Computed values

## SbSeBr [P63mc]
rev-vdW-DF2 results
bulk modulus: 24 GPa

## tetragonal Ta4Ni [I4/m, #87]
HISS results
density of states within about 0.2 eV of the Fermi level: 0.791 states/eV per atom

## tetragonal Fe7Au9 [I4/mmm, #139], lattice parameters set to Fe7Pd9 values
r2SCAN results
mean distance to the nearest neighbour: 2.604 Å
mean distance from the Au site to its 12 nearest neighbours: 2.727 Å

## trigonal In5AlN3As3 [P3m1, #156]
PET-OMAD-S (machine-learned potential) results
elastic constant C44: 20.33 GPa
Poisson's ratio (Hill average): 0.349
Vickers hardness (empirical estimate): 4.031 GPa
longitudinal speed of sound in a polycrystal: 4.421 km/s
transverse speed of sound in a polycrystal: 2.131 km/s
elastic Debye temperature: 260.9 K

## tetragonal Sc4MoIr3 [I4/mmm, #139]
PBEsol results
formation energy: -0.63 eV/atom

## hexagonal LaSeF [P6_3/mmc, #194]
LDA results
calculated smallest direct gap: 1.567 eV
measured: band gap = 2.81 eV (powder, diffuse reflectance)

## monoclinic CdBr3 [C2, #5]
HSE06 results
mean electron effective mass: 1.03 m_e

## monoclinic Cd3Hg3S2Te4 [Pm, #6]
PBE0 results
calculated band gap: 0.92 eV

## cubic NpSn3 [Pm-3m, #221]
LDA results
net magnetic moment: 0.00 μB/atom

## rhombohedral SnCN2 [R-3m, #166]
r2SCAN results
density: 4.064 g/cm³
mean distance to the nearest neighbour: 1.568 Å
lattice constant a: 3.857 Å
lattice constant c: 15.11 Å
mean distance from the Sn site to its 6 nearest neighbours: 2.570 Å

## ZrMnPd6 [P4/mmm]
HSE12s results
net magnetic moment: 0.61 μB/atom

## monoclinic ordered Ba0.5Ca0.5Se0.5Te0.5 [P2/m, #10], Pm-type order, 67% pairs of dissimilar atoms
r2SCAN results
volume: 34.8 Å³/atom

## cubic AuCu [Pm-3m, #221]
PBEsol results
density of states within about 0.2 eV of the Fermi level: 0.300 states/eV per atom
mean Fermi velocity: 10.91 10⁵ m/s
elastic constant C11: 165.3 GPa
elastic constant C12: 172.1 GPa
elastic constant C44: 86.05 GPa

## Fe7Cr6 [R-3m], +2% biaxial strain in the (0001) plane
rMS-RPBEl results
remark: doubtful
net magnetic moment: 0.27 μB/atom

## rhombohedral Sr2CuGa [R3m, #160]
r2SCAN results
density of states within about 0.2 eV of the Fermi level: 0.756 states/eV per atom
mean Fermi velocity: 3.312 10⁵ m/s

## triclinic C34H42N6NiS4 [P-1, #2], P = 2 GPa
vdW-DF3-opt1 results
remark: doubtful: the cell isn't fully relaxed
volume: 8.6 Å³/atom
measured: C34H42N6NiS4 (P-1) at ambient pressure: volume = 10.96 Å³/atom (296 K, diffraction)

## trigonal CaIrRhO6 [P-31m, #162]
HSE06 results
net magnetic moment: 0.44 μB/atom

## pyrite IrO2
revTPSS results
density of states within about 0.4 eV of the Fermi level: 0.624 states/eV per atom

## TiRh5 [Cmmm]
MACE-MPA-0 (machine-learned potential) results
lowest optical phonon at the zone centre (negative if imaginary): 128.8 cm⁻¹

## TiPd2 [I4/mmm], at 5 GPa
SCAN results
density of states within about 0.2 eV of the Fermi level: 0.638 states/eV per atom
mean Fermi velocity: 3.420 10⁵ m/s

## tetragonal UPd5Al2 [I4/mmm, #139], +2.25% isotropic strain within the (110) plane
MACE-MPA-0 (machine-learned potential) results
volume: 16.4 Å³/atom

## orthorhombic In5Bi3S3 [Pmm2, #25]
PET-OMAD-S (machine-learned potential) results
remark: without LO-TO splitting
highest zone-center phonon frequency: 349 cm-1

## hexagonal Mo3Ir2Ni [P-6m2, #187]
PET-OMat-S (machine-learned potential) results
volume: 14.5 Å³/atom

## monoclinic LaAlTa2O8 [P2, #3]
PBE0 results
calculated band gap: 5.96 eV